Computed values

Q: What does HSE06 give for tetragonal MnCo₂PtNi₄ (P4/mmm)?
A: The density of states N(E) averaged over approximately EF ± 0.2 eV is 0.359 states/eV per atom, the spin polarisation in the vicinity of the Fermi level is -56.93 % and the largest local spin magnetic moment μ_spin is 3.966 μB.

Task: estimate the r2SCAN result for orthorhombic Nb₂TiN₃ (Immm).
Answer: unit-cell parameter a 3.052 Å, unit-cell edge length b 4.348 Å, unit-cell edge length c 9.334 Å, mass density 7.392 g/cm3, mean nearest-neighbour distance 2.139 Å and shortest Nb nearest-neighbour distance 2.182 Å

Q: What does HSE12 give for monoclinic C₉H₃F₂NO₂S (C2/c)?
A: The CBM effective mass is 5.15 m₀.

Q: What does r2SCAN give for cubic LuV₄Cu₃O₁₂ (Im-3)?
A: The heat of formation is -2.26 eV/atom.

Q: What does r2SCAN give for rock salt GaP?
A: The computed bandgap is 0.00 eV.
Experiment gives GaP (F-43m) a band gap of 2.26 eV (300 K).

Q: What does r2SCAN+rVV10 give for monoclinic Pb₅H₁₀N₂Te₂ (C2/c) (pressure: 6 GPa)?
A: The volume is 14.8 Å³/atom.

Q: What does PBEsol give for monoclinic Ga₂Si₂O₇ (C2/m) (uniaxial [001] strain of -2.4%)?
A: The harmonic mean of the directional hole effective masses is 1.510 m₀, the strain energy per atom is 4.825 meV atom⁻¹ and the tension-positive uniaxial stress is -5.755 GPa.

Task: estimate the r2SCAN+rVV10 result for monoclinic C₄H₉PO₄Se (Pc) (pressure: 2 GPa).
Answer: volume 9.8 Å³/atom

Task: estimate the HSE06 result for MgLa2 (I4/mmm).
Answer: volume 34.2 Å³/atom

Task: estimate the PET-OMat-S (machine-learned potential) result for rhombohedral Ca₂CoRh₃ (R-3m) (remark: without LO-TO splitting).
Answer: maximum zone-center phonon frequency (no LO-TO splitting) 245 cm⁻¹

Q: What does HSE06@PBE give for monoclinic MgZn₃O₄ (Pm)?
A: The computed bandgap is 3.12 eV.
In the lab, Mg0.25Zn0.75O (alloy, wurtzite, P63mc) shows a band gap of 3.8 eV (film, 300 K, optical absorption).

Q: What does r2SCAN give for monoclinic CrRuFe₂P₄ (Pm)?
A: The mean distance between the chromium site and the 6 closest atoms is 2.369 Å.

Task: estimate the r2SCAN result for orthorhombic LuFeGe₂ (Cmcm) ((001)-plane biaxial strain: -1.5%).
Answer: maximum distance from Lu to its first-shell neighbors 3.485 Å and ε⊥ (normal to the (001) plane) 2.266 %

Q: What does PET-OMat-S (machine-learned potential) give for cubic Sr₂TiNbO₆ (Fm-3m)?
A: The lowest q = 0 optical phonon frequency ν_opt (minus sign if imaginary) is -88.94 cm⁻¹.

Q: What does PET-OMAD-S (machine-learned potential) give for monoclinic La₄SbP₂Se (P2/m)?
A: The modulus of rigidity (Hill average) is 31.27 GPa, the VRH Young's modulus is 81.58 GPa, the Poisson's ratio (Voigt–Reuss–Hill average) is 0.304, the longitudinal acoustic velocity (polycrystalline average) is 4.344 km s⁻¹, the transverse sound velocity vt of the polycrystalline aggregate is 2.303 km s⁻¹ and the Debye temperature from elastic wave velocities is 250.0 K.

Task: estimate the LDA result for Fe3Ir13 (Amm2).
Answer: density of states N(E) averaged over approximately EF ± 0.4 eV 1.127 states/eV per atom, spin polarisation in the vicinity of the Fermi level -0.12 % and largest local spin magnetic moment μ_spin 2.017 μB

Q: What does r2SCAN+D3(BJ) give for In3GaS4 (P3m1)?
A: The harmonic mean of the directional hole effective masses is 0.388 m₀.

Task: estimate the r2SCAN result for monoclinic Cu₂Ni₃Sn₂ (C2/m) (pressure: 3 GPa).
Answer: maximum distance from Cu to its first-shell neighbors 2.761 Å and (V − V0)/V0 -2.546 %

Task: estimate the vdW-DF3-opt2 result for RbPb2F5 (I4/mmm).
Answer: modulus of rigidity (Hill average) 15.69 GPa, VRH Young's modulus 40.23 GPa, single-crystal elastic constant C11 94.52 GPa, single-crystal elastic constant C12 34.87 GPa and single-crystal elastic constant C13 7.88 GPa

Task: estimate the LDA result for monoclinic Mn₃AsCl₂Br (Pm) ((010)-plane biaxial strain: -1%).
Answer: computed bandgap 0.00 eV

Q: What does PBEsol give for orthorhombic Cd₃MnS₃Se (Amm2)?
A: The computed bandgap is 0.48 eV.

Q: What does PBEsol+DMFT give for rhombohedral H₆VO₃F₃ (R3m) (pressure: 1.5 GPa)?
A: The maximum PM-phase persistent d-shell moment is 1.977 μB and the max. d-shell μ_inst is 2.127 μB.

Task: estimate the LDA (VWN) result for L12 NiPt3 (Pm-3m) (remark: doubtful).
Answer: average Fermi velocity 2.910 10⁵ m/s

Q: What does PBEsol give for trigonal LuScGa₂O₆ (P-3)?
A: The CBM effective mass is 0.38 m₀.

Task: estimate the PET-OMat-S (machine-learned potential) result for orthorhombic Zn₅Ir₆Al (Immm).
Answer: lowest q = 0 optical phonon frequency ν_opt (minus sign if imaginary) 38.89 cm⁻¹

Q: What does r2SCAN give for trigonal InMnGaCl₆ (P312) (ferromagnetic (10-10) planes stacked antiferromagnetically) (remark: doubtful: it includes the strain energy of another functional's geometry)?
A: The E − EFM (FM-initialized reference) is 0.01 meV per Mn atom.

Q: What does rMS-RPBEl give for Ta2As2P (Cm) (remark: doubtful: it includes the strain energy of another functional's geometry)?
A: The heat of formation is -0.41 eV/atom.

Task: estimate the HSE06 result for KAlSiO4 (I-4) (-0.5% biaxial strain in the (001) plane).
Answer: volume 15.4 Å³/atom
As measured, unstrained KAlSiO4 (P63) has a volume of 14.32 Å³/atom (diffraction).

Q: What does CHGNet 0.3.0 (machine-learned potential) give for orthorhombic Hf₄TiAl₃ (Fmmm) ((001)-plane biaxial strain: +1.5%)?
A: The strain energy per atom is 2.838 meV atom⁻¹ and the avg. in-plane stress (+ = tension) is 1.556 GPa.

Task: estimate the EAM (force field) result for FePt2Ni (P4/mmm) (-1% uniaxial strain along [100]).
Answer: volume 12.7 Å³/atom

Task: estimate the MACE-MPA-0 (machine-learned potential) result for hexagonal Ta₆FeBi₂ (P-62m).
Answer: volume 18.6 Å³/atom

Q: What does TPSS give for tetragonal V₅S₄ (I4/m)?
A: The density of states N(E) averaged over approximately EF ± 0.2 eV is 0.642 states/eV per atom.